Simulation summary

We ran DFT-r2SCAN on La₂Ti₃O₉ in P3̄m1 and found that its shear modulus μ is 108 GPa and its tensile modulus is 275 GPa.
We ran r2SCAN+U on Fe₃O₄ in P2₁/m and found that its heat of formation is -1.61 eV atom⁻¹. Measurements on Fe3O4 (cubic, Fd-3m) find a formation enthalpy of -1118 kJ/mol.
When Ba(OH)F·2H₂O in P4/nmm is calculated with r2SCAN+rVV10, the heat of formation is -1.78 eV atom⁻¹.
When RbLu(O₂)₂ in I4̄2d is calculated with DFT-r2SCAN, the calculated minimum direct energy gap is 3.76 eV.
When TbRu₃B₂ in P6/mmm is calculated with DFT-PBE (remark: 4f levels left out), the calculated energy gap is 0.00 eV.
We ran DFT-r2SCAN on K₂Pb₂Ge₂O₉ in Cmcm and found that its mean atomic volume is 15.6 Å³ per atom.
We ran r2SCAN+U on Ca₃CdCr₈O₁₆ in P4̄m2 and found that its heat of formation is -2.51 eV atom⁻¹.
When NaPd₂O₃ in R3̄m is calculated with HSE06+D3, the magnetic moment per atom is 0.00 μ_B/atom.
When CoMnN₂ in P4̄m2 is calculated with DFT-r2SCAN, the heat of formation is -0.24 eV atom⁻¹.
When Ni3AlC in Pm-3m is calculated with DFT-r2SCAN, the εd of occupied Ni states is -2.51 eV.
We ran DFT-PBE on Sc₂TiNi₂Si₃ in Cmcm and found that its magnetic moment per atom is 0.10 μ_B/atom.
We ran r2SCAN+U on Li₃CrF₆ in C2/m and found that its calculated minimum direct energy gap is 4.26 eV.
When CuAl2-type Ta₂Ni in I4/mcm is calculated with DFT-r2SCAN, the calculated density is 15.06 g/cm³, the atomization energy per atom is 7.11 eV atom⁻¹ and the density of states at the Fermi energy is 0.85 per eV per atom.
When Sm₃Y₂CuBi₃ in P6₃/mcm is calculated with DFT-r2SCAN (remark: 4f moments left out; the magnetic order is undecided), the magnetic moment per atom is 0.24 μ_B/atom.
We ran DFT-HSE06 on NbBO₄ in I4₁/amd and found that its calculated energy gap is 4.24 eV.
When NdPt₃B in P4mm is calculated with DFT-PBE (remark: 4f levels left out), the calculated energy gap is 0.00 eV.
We ran DFT-r2SCAN on KLi2Fe6Ge4 in P6/mmm and found that its magnetic moment per atom is 0.00 μ_B/atom.
When LiSrSb in F4̄3m is calculated with DFT-r2SCAN, the mean atomic volume is 34.0 Å³ per atom. Experiment gives LiSrSb (Pnma) a volume of 27.29 Å³/atom (diffraction).
When Li₃Sc₃Pt₂Sn₃ in P3m1 is calculated with DFT-r2SCAN, the calculated density is 7.51 g/cm³ and the atomization energy per atom is 4.26 eV atom⁻¹.
When HgSbO3 in P-31m is calculated with DFT-HSE06, the calculated energy gap is 1.91 eV.
We ran DFT-r2SCAN on Tl₂AgAuCl₄ in Fmmm and found that its calculated density is 6.28 g/cm³, its E_hull (compound itself excluded from the hull) is 34 meV per atom and its atomization energy per atom is 2.78 eV atom⁻¹.
When BaS·2H₂O in P4mm (species: H2O) is calculated with r2SCAN+rVV10, the ΔE for H₂O release is 0.79 eV per molecule and the weight fraction released as H₂O in the first step is 17.5 %.
We ran DFT-r2SCAN on K₄CuO₂I₂ in Ibam and found that its calculated density is 3.12 g/cm³, its E_hull (compound itself excluded from the hull) is 60 meV per atom and its atomization energy per atom is 3.10 eV atom⁻¹.
When LaAg₂ in Imma is calculated with DFT-r2SCAN, the magnetic moment per atom is 0.00 μ_B/atom.